Calculated properties

| Compound | Space group | Method | G [GPa] | Modulus of elasticity in tension [GPa] | observed |
|---|---|---|---|---|---|
| PdCu$_{6}$Zn | Fm-3m | r2SCAN | 51 | 139 | - |
| Pt$_{6}$AsS$_{11}$ | P2/m | r2SCAN | 16 | 42 | - |
| Ag$_{3}$Ru$_{4}$Te$_{8}$SeCl | Pmn2$_{1}$ | r2SCAN | 38 | 100 | - |
| YZnAsO | R-3m | r2SCAN+rVV10 | 56 | 141 | - |
| AgScTeSe | P3m1 | r2SCAN+rVV10 | 18 | 49 | - |
| Zr$_{2}$Rh$_{6}$B | Fm-3m | r2SCAN | 109 | 284 | - |
| ordered LiMgGa$_{0.5}$Al$_{0.5}$N$_{2}$ | P2$_{1}$ | r2SCAN+rVV10 | 79 | 193 | - |
| MnAlSi | I4mm | r2SCAN | 154 | 363 | - |
| La2Y | P63/mmc | PBEsol | 19 | 48 | - |
| NbMoO$_{4}$ | I4$_{1}$md | r2SCAN+U | 82 | 219 | - |
| K$_{2}$CuVSe$_{2}$S$_{2}$ | C2 | r2SCAN | 11 | 28 | - |
| C40 titanium disilicide | - | r2SCAN | 128 | 299 | TiSi2 (Fddd): shear modulus 116.9 GPa (single crystal, Hill average of Nakamura's measured elastic constants), Young's modulus 255.6 GPa (ceramic, 293 K, hot pressed, grain size 20-30 um) |
| CaGeSi$_{4}$ | P-3m1 | r2SCAN | 52 | 126 | - |
| Mg$_{3}$VS$_{4}$ | P-6m2 | r2SCAN+rVV10 | 59 | 143 | - |
| KNbS$_{2}$ | R3m | r2SCAN | 49 | 122 | - |
| MgGe$_{2}$B$_{12}$ | Pnma | r2SCAN+rVV10 | 141 | 330 | - |
| niobium monoarsenide | I4$_{1}$md | r2SCAN | 97 | 245 | - |
| ZnRuO$_{4}$ | P2/c | r2SCAN | 62 | 164 | - |
| HgHfV2O8 | P-1 | r2SCAN+U | 45.9 | 126 | - |
| Ti2ReB2 | P4/mbm | r2SCAN | 203 | 484 | - |
| TlAgMn$_{3}$Te$_{4}$ | Ima2 | r2SCAN+rVV10 | 7 | 19 | - |
| RuInGa$_{2}$ | Pmn2$_{1}$ | r2SCAN+rVV10 | 65 | 165 | - |
| potassium vanadium trioxide | Pbcm | r2SCAN+U | 11 | 31 | - |
| zero-dimensional perovskite Cs$_{4}$SnBr$_{6}$ | - | r2SCAN | 7 | 17 | - |